Computed values

## Ca2AsH (P-3m1)
DFT (LDA) results
remark: without LO-TO splitting
highest zone-center phonon: 505 cm-1

## AgCu8 (I4/mmm)
GFN1-xTB (tight binding) results
remark: without LO-TO splitting
highest zone-center phonon: 152 cm-1

## FrYSe2 (R-3m), -0.8% uniaxial strain along [11-20]
DFT (r2SCAN) results
remark: without LO-TO splitting
highest zone-center phonon: 204 cm-1

## Ti2Hf2O (P4/mmm), +2% uniaxial deformation along [110]
hybrid DFT (HSE06) results
remark: without LO-TO splitting
highest zone-center phonon: 489 cm-1

## Cd3MgTe4 (Pmm2), shear strain of +2.4% between the [001] and [010] directions
hybrid DFT (HSE06) results
remark: without LO-TO splitting
highest zone-center phonon: 251 cm-1

## HfTeSe (C2/m), at 2 GPa
r2SCAN+D3(BJ) results
remark: without LO-TO splitting
highest zone-center phonon: 212 cm-1

## Rb2CsBr3 (P-3m1), at the lattice parameters of CsRb2Cl3
DFT-PBEsol results
remark: without LO-TO splitting
highest zone-center phonon: 126 cm-1

## Ag4HfMg (Cmmm)
DFT-PBEsol results
remark: without LO-TO splitting
highest zone-center phonon: 237 cm-1

## tetragonal NbKO3
DFT (LDA) results
remark: without LO-TO splitting
highest zone-center phonon: 567 cm-1
measured: NbKO3 (orthorhombic perovskite, Amm2): highest zone-centre phonon 600 cm⁻¹ (ceramic, 300 K, Raman)

## MgZrIrIn (F-43m), +1.5% biaxial strain in the (001) plane
PET-OMat-S (machine-learned potential) results
remark: without LO-TO splitting
highest zone-center phonon: 278 cm-1

## Zn7Pd (Fm-3m)
DFT-PBEsol results
remark: without LO-TO splitting
highest zone-center phonon: 217 cm-1

## Ga2GeTe (I-42d)
PET-OMat-S (machine-learned potential) results
remark: without LO-TO splitting
highest zone-center phonon: 271 cm-1

## SnFeMnNb (F-43m)
HISS results
remark: without LO-TO splitting
highest zone-center phonon: 310 cm-1

## MoVGe4 (C2/m)
HISS results
remark: without LO-TO splitting
highest zone-center phonon: 310 cm-1

## C (R-3m), +1.2% uniaxial deformation along [0001]
GFN1-xTB (tight binding) results
remark: doubtful: the k-mesh, or the interpolation on it, may be too coarse; without LO-TO splitting
highest zone-center phonon: 1515 cm-1
measured: unstrained C (diamond, Fd-3m): highest zone-centre phonon 1332 cm⁻¹ (single crystal, Raman)

## In4AlSb3As2 (Imm2), on the lattice of Ga4AlSb3As2
DFT-PBEsol results
remark: without LO-TO splitting
highest zone-center phonon: 384 cm-1

## HgO (P3221), +1.6% uniaxial strain along [0001]
HSE06+D3 results
remark: without LO-TO splitting
highest zone-center phonon: 634 cm-1

## PbSrSO6 (P312)
DFT-PBEsol results
remark: without LO-TO splitting
highest zone-center phonon: 700 cm-1

## half-Heusler PtHfGe (F-43m)
DFT (r2SCAN) results
remark: without LO-TO splitting
highest zone-center phonon: 181 cm-1

## Ga2RhAl3 (Immm)
hybrid DFT (HSE06) results
remark: without LO-TO splitting
highest zone-center phonon: 319 cm-1

## SnZrTiS6 (Cm), -1.6% (001) biaxial strain
r2SCAN+D3(BJ) results
remark: without LO-TO splitting
highest zone-center phonon: 367 cm-1

## ZnMgLa2N (P4/mmm), P = 1.5 GPa
DFT (LDA) results
remark: without LO-TO splitting
highest zone-center phonon: 588 cm-1

## AuRb4Br3 (Cmmm)
DFT (r2SCAN) results
remark: without LO-TO splitting
highest zone-center phonon: 92 cm-1

## GaCl2Br (C2/m)
r2SCAN+D3(BJ) results
remark: without LO-TO splitting
highest zone-center phonon: 432 cm-1